[AM05] LaAuO2 in #58 (remark: doubtful): hole mass (harmonic mean over directions) = 0.990 m_e
[DFT-r2SCAN] BaSrCaPbSe4 in #1: hole mass (harmonic mean over directions) = 0.634 m_e, energy relative to the P2/m order = -7.701 meV/atom
[rSCAN] tetragonal double perovskite Cs2AgAuCl6: hole mass (harmonic mean over directions) = 0.373 m_e
[r²SCAN+D3(BJ)] C14H12N2O4 in #2, external pressure of 1.5 GPa (remark: doubtful: two programs disagree under rVV10): hole mass (harmonic mean over directions) = 2.313 m_e
[DFT-PBEsol] Mg2AlSbN4 in Pmn21: hole mass (harmonic mean over directions) = 1.395 m_e
[LAK] InAl4As4Sb in #119: hole mass (harmonic mean over directions) = 0.254 m_e
[SCAN] TiBr2I2 in #65, applied [001]–[100] shear of +3.6%: hole mass (harmonic mean over directions) = 1.552 m_e
[DFT-PBEsol] Ca2OPo in #129 (remark: doubtful): hole mass (harmonic mean over directions) = 0.566 m_e
[TASK] C12O12Ru4S4 in #217, external pressure of 3 GPa (remark: doubtful): hole mass (harmonic mean over directions) = 4.546 m_e
[v2-sregTM] SrBi2HfO6 in #146: hole mass (harmonic mean over directions) = 3.554 m_e, median energy of the optical transitions = 6.318 eV
[HSE06+D3] GeBr4 in I-42m, at 4.5 GPa (remark: doubtful): hole mass (harmonic mean over directions) = 0.752 m_e
[DFT-PBEsol] NaSr2Fe2N3 in #15, -4.5% [100] uniaxial strain, lateral dimensions fixed (remark: doubtful: the gap is so narrow that the bands may be inverted): hole mass (harmonic mean over directions) = 0.877 m_e
[optB88-vdW] GeClI in Pnma, on the lattice of SnClI: hole mass (harmonic mean over directions) = 0.645 m_e
[rev-vdW-DF2] orthorhombic GeS in Pnma, +1.8% shear strain between [100] and [010]: hole mass (harmonic mean over directions) = 0.446 m_e, energy relative to the unstrained cell = 0.391 meV/atom, shear stress = 0.340 GPa [lab value: unstrained GeS (orthorhombic layered, Pnma): hole mass 1.59 m_e (along b, 77 K, ARPES)]
[rev-vdW-DF2] MgSn2I6 in #12: hole mass (harmonic mean over directions) = 1.097 m_e, shear modulus (Hill average) = 6.87 GPa, Young's modulus (Hill average) = 17.82 GPa, Poisson's ratio (Hill average) = 0.297
[DFT-PBEsol] Bi2O2Se in #139, applied [001]–[100] shear of +1.5% (remark: doubtful): hole mass (harmonic mean over directions) = 0.468 m_e [lab value: unstrained Bi2O2Se (I4/mmm): hole mass 2.41 m_e (single crystal, longitudinal, ARPES)]
[GLLB-SC] ScOI in #59: hole mass (harmonic mean over directions) = 0.903 m_e
[TASK] Al8P4As3Sb in #156: hole mass (harmonic mean over directions) = 0.302 m_e
[DFT-PBEsol] corundum-type In2O3, -4.5% [1-100] uniaxial strain, lateral dimensions fixed (remark: doubtful): hole mass (harmonic mean over directions) = 1.272 m_e
[DFT-r2SCAN] MgHgZn8Se6Te4 in #5 (remark: doubtful): hole mass (harmonic mean over directions) = 0.263 m_e
[HSE06+D3(BJ)] C10H14O4Pt in P-1 (remark: doubtful): hole mass (harmonic mean over directions) = 2.196 m_e
[SCAN] CsRb2BiO4 in #121 (remark: doubtful): hole mass (harmonic mean over directions) = 5.469 m_e
[DFT-PBEsol] rhombohedral BiAlO3, +2.4% [11-20] uniaxial strain, lateral dimensions fixed (remark: doubtful): hole mass (harmonic mean over directions) = 1.665 m_e
[r²SCAN+D3(BJ)] Sr2TeBr2 in R-3m: hole mass (harmonic mean over directions) = 0.746 m_e, shear modulus (Hill average) = 9.62 GPa, Young's modulus (Hill average) = 24.62 GPa, elastic constant C11 = 45.42 GPa, elastic constant C12 = 13.13 GPa